Computed values

[PBE0@PBE] NaAuF4 (I4/mcm), +2% biaxial strain in the (110) plane: theoretical bandgap = 4.88 eV
[PBE0] GeTiO4 (F-43m), on the lattice of GeSiO4: theoretical bandgap = 7.75 eV
[HSE06@PBE] alpha-Ga2O3, +2.4% uniaxial strain along [0001], other dimensions held: theoretical bandgap = 3.69 eV; vs expt.: unstrained Ga2O3 (α, corundum, R-3c): band gap 5.1 eV
[HSE06] Mn2SSe (C2/m): theoretical bandgap = 2.26 eV
[HSE06@PBE] YGe2SbTe5 (P3m1), at 4 GPa (remark: doubtful: the step to a band edge, which was taken from another method's bands, may not hold here): theoretical bandgap = 0.49 eV
[HSE06@PBE] SiGe2N4 (P21/m), at 4 GPa: theoretical bandgap = 4.67 eV
[B3LYP] ZrSiO4 (F-43m), at 1.5 GPa: theoretical bandgap = 6.68 eV; vs expt.: ZrSiO4 (phase not stated) at ambient pressure: band gap 6.5 eV (approximate)
[r²SCAN] CdZrCSe (P3m1), +1% uniaxial strain along [0001]: theoretical bandgap = 1.07 eV
[r²SCANh] Hf3TiO8 (P2/m), at 1.5 GPa: theoretical bandgap = 3.59 eV
[HSE06] 1T-HfS2: theoretical bandgap = 1.61 eV; vs expt.: band gap 1.96 eV (1T octahedral layered)
[PBEsol] Ba2ZnMoO6 (Fm-3m): theoretical bandgap = 2.23 eV
[PBE] Y2Sc3N5 (C2/m), -1.5% biaxial strain in the (001) plane: theoretical bandgap = 0.00 eV